calcite-type FeCO3, +0.8% biaxial strain in the (0001) plane by LAK → net moment 0.8 μB per atom
InS, atomically thin sheet by GGA-PBE → ionization potential 5.7 eV
Cu2ZnSnS3Se in P1 by r²SCAN → longest distance from Zn to its first shell of neighbours 2.446 Å
TaMoPt2Se8 in P-6m2, +1.6% uniaxial strain along [1-100] by SCAN → density of states within about 0.4 eV of the Fermi level 0.509 states/eV per atom
brookite TiO2 by GGA-PBE → energy of formation -3.0 eV per atom [experimental value: formation enthalpy -941.8 kJ/mol, or -3.254 eV/atom (brookite, 298 K)]
AlInN2 in R-3m, +1.5% uniaxial strain along [0001] by SCAN → calculated band gap 2.2 eV [experimental value: Al0.5In0.5N (alloy, wurtzite, P63mc): optical gap 2.56 eV (film, sputtered on sapphire, degenerate n-type 10^20-10^21 cm-3, Burstein-Moss shifted)]
SrInAl2As in P3m1 by AM05 → density of states within about 0.2 eV of the Fermi level 0.405 states/eV per atom
InGa2P2As in P3m1 by r²SCAN → hole mass (harmonic mean over directions) 0.183 m_e
MnNi4Co5 in P3m1, +3% uniaxial strain along [1-100], other dimensions held by GGA-PBEsol → net moment 0.9 μB per atom
RuNiAl2 in P4mm by GGA-PBEsol → density of states within about 0.4 eV of the Fermi level 0.455 states/eV per atom
TaMo3S4Se4 in P3m1 by rev-vdW-DF2 → volume 19 Å³ per atom
CdGeS2 in I4/mcm by GGA-PBE → density of states within about 0.4 eV of the Fermi level 0.277 states/eV per atom
GeSiO4 in I-4, -2% biaxial strain in the (001) plane by rSCAN (remark: doubtful: it includes the strain energy of another functional's geometry) → energy relative to the unstrained cell 1.944 meV/atom
Mg4CdZnO6 in P-3m1 by PET-OMat-S (machine-learned potential) (remark: without LO-TO splitting) → top optical phonon 619 cm⁻¹
YGaN2 in R-3m by GW (G0W0@PBE) → calculated band gap 2.3 eV
Te3O4 in Pmmm, at 6 GPa by PBE+D3 → calculated band gap 0.3 eV
ZrTiN2 in P4/mmm by GGA-PBEsol (remark: doubtful: it includes the strain energy of another functional's geometry) → energy relative to the P-6m2 structure -50.05 meV/atom
rock-salt RbCl by GW (G0W0@LDA) → calculated smallest direct gap 7.746 eV [experimental value: band gap 8.5 eV (NaCl structure)]
CdSn2GeO4 in Cm by rev-vdW-DF2 → mean distance from the Cd site to its 4 nearest neighbours 2.245 Å
GeSiN2O in P2_1, -2.4% biaxial strain in the (001) plane by LDA → calculated smallest direct gap 4.192 eV
AgCrO2 in C2/m, -0.75% biaxial strain in the (010) plane by GGA-PBEsol → volume 11 Å³ per atom [experimental value: unstrained AgCrO2 (R-3m): volume 11.90 Å³/atom (diffraction)]
BaSrTi2O6 in Pm by MACE-MPA-0 (machine-learned potential) → volume 13 Å³ per atom
Zn2SnGeO6 in R3, +2.4% biaxial strain in the (0001) plane by rigid-ion Morse (force field) → energy relative to the unstrained cell 14.85 meV/atom, mean in-plane stress, positive in tension 9.184 GPa
GeSi3O8 in Cmmm, +3% biaxial strain in the (001) plane by GGA-PBEsol → hole mass (harmonic mean over directions) 1.361 m_e, mean in-plane stress, positive in tension 11.62 GPa